Calculated properties

| crystal | symmetry | system | method | remark | result | experiment |
|---|---|---|---|---|---|---|
| Tl2PbCdTe4 | #121 | - | r2SCAN+rVV10 | - | magnetization M 0.0 Bohr magnetons per atom | - |
| ordered In0.75Ga0.25Br | #6 | - | HSE06 | - | calculated min. direct gap 1.66 eV | - |
| RuWBr6 | #162 | - | r2SCAN+U+rVV10 | the magnetic order is undecided | magnetization M 0.2 Bohr magnetons per atom | - |
| VCrGeC | #186 | - | r2SCAN | - | volume 12 A^3/atom | - |
| Sr2ScO3I | #129 | - | r2SCAN+rVV10 | - | calculated band gap E_g 4.3 eV | - |
| orthorhombic strontium hafnium oxide | #62 | - | DD-r2SCANH with spin-orbit coupling | - | calculated band gap E_g 6.9 eV | SrHfO3 (Pnma): band gap 6.1 eV (film, spectroscopic ellipsometry) |
| Ba2CoMnO6 | #36 | - | r2SCAN+U | - | volume 13 A^3/atom | - |
| NaPd2P | #166 | - | r2SCAN | - | formation enthalpy -0.4 eV atom⁻¹ | - |
| MnTcBr6 | P-31m | - | r2SCANh | - | largest atomic magnetic moment 4.48 Bohr magnetons; μ_0M 0.09 T; ferromagnetic stabilization energy relative to the lowest competing magnetic order -59 meV per magnetic atom | - |
| MnIr3 | #221 | - | r2SCAN | - | modulus of rigidity 163 GPa; Young's modulus of elasticity 411 GPa | - |
| K2SnAs2S6 | P-3 | - | an optimally tuned hybrid (PBE-based, with a spin-orbit correction) | - | calculated E_g^dir − E_g (optimally tuned hybrid) 0.29 eV | - |
| Sr2PdAs | Fm-3m | - | r2SCAN | - | volume 26 A^3/atom | - |
| rock-salt neptunium(II) oxide | #225 | - | r2SCAN | - | magnetization M 0.0 Bohr magnetons per atom | - |
| wurtzite manganous oxide | - | - | PBEsol+DMFT at 600 K, paramagnetic | - | max. local √⟨m_z²⟩ (DMFT) 4.83 Bohr magnetons; largest dynamically screened local magnetic moment along a single axis in the paramagnetic phase (DMFT) 4.8 Bohr magnetons; E_g (DMFT, paramagnetic) 2.3 eV | MnO (Fm-3m): band gap 3.6 eV |
| vanadium tribromide (VBr3) | #2 | u: 5.9, double counting: following, kelvin: 600 | PBEsol+DMFT at 600 K with U = 5.9 eV, paramagnetic | - | largest dynamically screened local magnetic moment along a single axis in the paramagnetic phase (DMFT) 2.1 Bohr magnetons; max. local √⟨m_z²⟩ (DMFT) 2.32 Bohr magnetons | - |
| Nb2ReAu2 | I4/mmm | - | r2SCAN | - | modulus of rigidity 82 GPa; Young's modulus of elasticity 221 GPa | - |
| tetragonal sodium tetrahydridoborate | #137 | - | r2SCAN | - | average H2 desorption energy for complete release 1.08 eV per molecule; total mass fraction releasable as H2 10.66 % | - |
| Mg2CoH6 | #225 | - | r2SCAN | - | volume 7 A^3/atom | - |
| BaAlGeH | Cc | - | HSE06 | - | formation enthalpy -0.5 eV atom⁻¹ | - |
| Li2Ni3RuO8 | C2/m | - | r2SCAN+U | - | density 5.01 g/cm^3; DOS at the Fermi level 0.019 per eV per atom | - |
| Sr3CaN2I2 | Cm | - | r2SCAN | - | volume 26 A^3/atom | - |
| LuAlN2 | R-3m | - | HSEsol | - | calculated min. direct gap 3.39 eV; density 8.98 g/cm^3; formation energy ΔE_cp relative to the most competing phases 266 meV atom⁻¹ | - |
| CsAuBr3 | #140 | - | r2SCAN+rVV10 | - | magnetization M 0.0 Bohr magnetons per atom | - |
| SiBPO6 | P1 | - | PBE | - | calculated min. direct gap 6.14 eV | - |